First-principles data

DFT-PBEsol run on InGaAl₂AsSb₃ (No. 6), uniaxial strain ∥ [010]: +2%, transverse dimensions constant finished: energy relative to the unstrained structure = 3.141 meV/atom, uniaxial tensile stress (negative in compression) = 1.764 GPa
DFT (LDA) run on zinc-blende GaAs (F-43m) finished: bulk modulus K = 75 GPa; vs experiment: bulk modulus 78 GPa (single crystal, undoped, ultrasound)
r²SCAN+D3(BJ) run on WMo₃S₆Se₂ (No. 25), sheared by +1.2% between the [100] and [001] axes finished: mean distance to the closest neighbouring atom = 2.417 angstrom, d_min(Mo–first shell) = 2.391 angstrom, first-shell Mo bond distance (max.) = 2.520 angstrom
DFT-PBEsol run on Na₅LiSe₆ (No. 189), at a pressure of 3 GPa finished: a = 7.580 angstrom, c = 5.338 angstrom, crystallographic density D_x = 3.724 g/cc, mean distance to the closest neighbouring atom = 2.665 angstrom, d_min(Se–first shell) = 2.475 angstrom, first-shell Se bond distance (max.) = 2.936 angstrom
DFT-r2SCAN run on Rb2TaNbO6 (Fm-3m) finished: Hill-averaged Poisson ratio = 0.225, isotropic aggregate V_P = 7.420 km s⁻¹, transverse elastic wave velocity in the polycrystal = 4.420 km s⁻¹, elastic-constant Debye temperature T_D = 616.6 K
DFT-PBEsol run on NaGaTe₂ (No. 123) finished: atomic volume = 25.8 Å³ per atom
PBE+D3(BJ) run on W₃MoTe₈ (No. 6) finished: d_min(W–first shell) = 2.713 angstrom, first-shell W bond distance (max.) = 2.853 angstrom
rVV10 run on InB₂N₃ (No. 42), lattice fixed to that of GaB₂N₃ finished: electron band mass = 0.55 mₑ
vdW-DF-cx run on Mg₂Hg₃SeTe₄ (No. 160) finished: atomic volume = 32.7 Å³ per atom
DFT-PBEsol run on CrCoNi2B4 (Pm) finished: calculated energy gap = 0.00 eV
DFT-PBEsol run on Ta₃NbO₁₀ (No. 6), at a pressure of 10 GPa finished: electron band mass = 0.53 mₑ
DFT-PBEsol run on MgAgCu (No. 74) finished: density of states within about 0.2 eV of the Fermi energy = 0.392 states/eV per atom
DFT-PBEsol run on BaCaNb2O6 (P4/mmm) finished: atomic volume = 13.1 Å³ per atom
RPBE run on Sn₃N₄ (No. 220) (remark: doubtful) finished: m_h* (harmonic average over directions) = 2.563 mₑ
DFT-HSE06 run on wurtzite CdSe, biaxial ε_∥ = +1.2%, (0001) plane finished: calculated energy gap = 1.14 eV; vs experiment: unstrained CdSe (P63mc): band gap 1.73 eV (bulk)
EAM (force field) run on Fe₂Co₃Pd₃ (No. 47) finished: lowest ω_opt(Γ) (< 0 if imaginary) = 113.2 1/cm
DFT-PBEsol run on Ir2PtCuAl8 (C222), -1.2% uniaxial strain along [001] (remark: doubtful: the average over energy may be far from the value at the Fermi level itself, and can even change the other way) finished: density of states within about 0.4 eV of the Fermi energy = 0.425 states/eV per atom
DFT-r2SCAN run on TiNbO₄ (No. 65) finished: D(E_F) = 0.598 states/eV per atom
DFT-r2SCAN run on 4H-Au (remark: doubtful) finished: Fermi-surface average of v_F = 13.27 10⁵ m/s
DFT-PBE run on Mg2SnSe6O, sheet finished: mean distance to the closest neighbouring atom = 2.402 angstrom, vertical height h between the lowest and highest atoms = 3.752 angstrom, a = 6.919 angstrom, average first-shell bond length around the O site = 1.984 angstrom
PBE+D3(BJ) run on Ag2Ga2Se3Te (P3m1) finished: atomic volume = 24.4 Å³ per atom
DFT-PBEsol run on cubic HgTe (No. 216) (remark: without LO-TO splitting) finished: maximum zone-center phonon frequency (no LO-TO splitting) = 111 1/cm; vs experiment: HgTe (zinc blende, F-43m): highest zone-centre phonon 116 cm⁻¹ (film, 1.5 K, resonant Raman scattering)
DFT-r2SCAN run on In₂GaAl₃N₆ (No. 157) finished: calculated energy gap = 1.87 eV
PET-OMat-S (machine-learned potential) run on BVC₂ (No. 186) finished: lowest ω_opt(Γ) (< 0 if imaginary) = -86.25 1/cm
DFT-PBE run on SrPbSn₂O₆ (No. 25) (remark: doubtful) finished: m_h* (harmonic average over directions) = 1.707 mₑ
DFT-PBEsol run on ReMn2Si (Fm-3m) finished: crystallographic density D_x = 11.60 g/cc, mean distance to the closest neighbouring atom = 2.470 angstrom, a = 5.704 angstrom, average distance from the Re site to its 8 nearest neighbors = 2.470 angstrom
DFT-PBE run on RbBe₂BO₃F₂ (No. 155) finished: crystallographic density D_x = 2.804 g/cc, mean distance to the closest neighbouring atom = 1.624 angstrom, a = 4.475 angstrom, c = 20.52 angstrom, average distance from the Rb site to its 6 nearest neighbors = 2.892 angstrom; vs experiment: a = 4.439, c = 19.82 Å (293 K, diffraction)
PET-MAD-S 1.6 (machine-learned potential) run on NbSiC₂ (No. 156), P3m1 atomic arrangement with 25% mixed pairs finished: E − E(P63mc ordering) = -76.20 meV/atom
DFT-PBE run on TaNb₂Fe₃Si₃ (No. 46) finished: a = 7.001 angstrom, b lattice parameter = 10.97 angstrom, c = 6.411 angstrom
DFT-r2SCAN run on Ti₂Nb₃N₅ (No. 12), uniaxial strain ∥ [100]: +2%, transverse dimensions constant finished: mean distance to the closest neighbouring atom = 2.148 angstrom, d_min(Nb–first shell) = 2.195 angstrom, first-shell Nb bond distance (max.) = 2.242 angstrom
DFT (LDA) run on Y2Ni3SbCl (R3m) (remark: doubtful: it includes the strain energy of another functional's geometry) finished: E_f = -0.58 eV per atom
DFT-PBEsol run on Mn₃Co₂Ni₇ (No. 10), biaxial ε_∥ = -1.6%, (001) plane finished: a = 4.873 angstrom, b lattice parameter = 3.411 angstrom, c = 7.857 angstrom, crystallographic density D_x = 9.222 g/cc, mean distance to the closest neighbouring atom = 2.425 angstrom, d_min(Mn–first shell) = 2.419 angstrom